Computed values

chalcopyrite AgInSe2, -1.5% [110] uniaxial strain
functional: DFT (PBEsol)
calculated VBM–CBM gap: 0.0 eV
experimental value: unstrained AgInSe2 (chalcopyrite, I-42d): band gap = 1.23 eV (200 K, optical absorption)

FeRu3Ga12 in Amm2, ε_biax = +3.6% in the (001) plane
functional: evGW0@r2SCAN
calculated VBM–CBM gap: 0.2 eV

Bi2S2Se in R-3m, +1.6% [1-100] uniaxial strain
functional: HSE06+D3(BJ)
calculated VBM–CBM gap: 1.2 eV

Ta2Mo2C3 in R3m
functional: DFT (PBEsol)
calculated VBM–CBM gap: 0.0 eV

D022 TaAl3 in I4/mmm, (001)-plane biaxial strain: +2%, cell clamped out of plane
functional: hybrid DFT (HSE06)
calculated VBM–CBM gap: 0.0 eV
experimental value: unstrained TaAl3 (I4/mmm): band gap = 0 eV (metallic, no gap)

LaAu2ZnAl2 in P-3m1
functional: DFT (r2SCAN)
calculated VBM–CBM gap: 0.0 eV

Al6GaP4As3 in R3m
functional: DFT (LDA)
calculated VBM–CBM gap: 1.1 eV

monoclinic NiP2
functional: M06-SX
remark: doubtful: the k-points may have missed a band edge, or a crossing of bands
calculated VBM–CBM gap: 1.5 eV
experimental value: optical gap = 0.73 eV (300 K, direct)

ZrTe2 in R-3m, -1.2% [11-20] uniaxial strain
functional: HSEsol+SOC
calculated VBM–CBM gap: 0.0 eV

Cd4Zn2Se5Te in Cm
functional: DFT (LDA)
calculated VBM–CBM gap: 0.3 eV

Mo2SSe2Te in R3m, +1.2% biaxial strain in the (0001) plane
functional: LC-ωPBE
calculated VBM–CBM gap: 3.9 eV

In4NP2As in Cm
functional: optB88-vdW
calculated VBM–CBM gap: 0.0 eV

TaRh in P2_1/m
functional: MS0
calculated VBM–CBM gap: 0.0 eV
experimental value: TaRh (phase not stated): band gap = 0 eV (a metal, no gap)

Y3AlSb4 in R3m
functional: HISS
calculated VBM–CBM gap: 1.7 eV

Ge6S2SeTe3 in C2/m
functional: HISS+SOC
calculated VBM–CBM gap: 0.6 eV

rock-salt ZrN, +2.4% strain along the [001] axis, no transverse cell relaxation
functional: hybrid DFT (HSE06)
calculated VBM–CBM gap: 0.0 eV
experimental value: unstrained ZrN (Fm-3m): band gap = 0 eV (a metal, no gap)

In2GaAlSb4 in Amm2
functional: HISS+SOC
calculated VBM–CBM gap: 0.6 eV

MgSnSe2 in P-3m1
functional: HLE17
calculated VBM–CBM gap: 1.0 eV

Mg3ZnO4 in C2/m
functional: MVS
calculated VBM–CBM gap: 4.4 eV

Al2STe2 in Imm2
functional: DFT (r2SCAN)
calculated VBM–CBM gap: 2.8 eV

LiYAl4 in P-3m1
functional: hybrid DFT (HSE06)
calculated VBM–CBM gap: 0.0 eV

As4Se5 in P21/m
functional: PBEsol+D3(BJ)
calculated VBM–CBM gap: 0.9 eV

LiLuC2O6 in R-3, +2.4% strain along the [0001] axis, no transverse cell relaxation
functional: CAM-B3LYP
calculated VBM–CBM gap: 9.9 eV

La2NbAsO8 in I-4m2, ε_biax = +2% in the (100) plane
functional: BEEF-vdW
calculated VBM–CBM gap: 4.0 eV

Ba3SSe2 in Immm
functional: hybrid DFT (HSE06)
calculated VBM–CBM gap: 2.9 eV

BeZn2OTe2 in P6_3mc
functional: DFT (PBEsol)
calculated VBM–CBM gap: 0.0 eV

NaCN in Pnma
functional: TASK
calculated VBM–CBM gap: 7.5 eV

AgCu in Amm2
functional: MS-PBEl
calculated VBM–CBM gap: 0.0 eV

MgMoSe4 in P2/c
functional: HSEsol
calculated VBM–CBM gap: 0.0 eV

Al2NP in R3m, (0001)-plane biaxial strain: -4.5%, cell clamped out of plane
functional: HSEsol
calculated VBM–CBM gap: 0.0 eV

Zr2N2O in C2/m
functional: HISS
calculated VBM–CBM gap: 3.3 eV

CdZn3W4S16 in P2
functional: PBE0-1/3+SOC
calculated VBM–CBM gap: 0.9 eV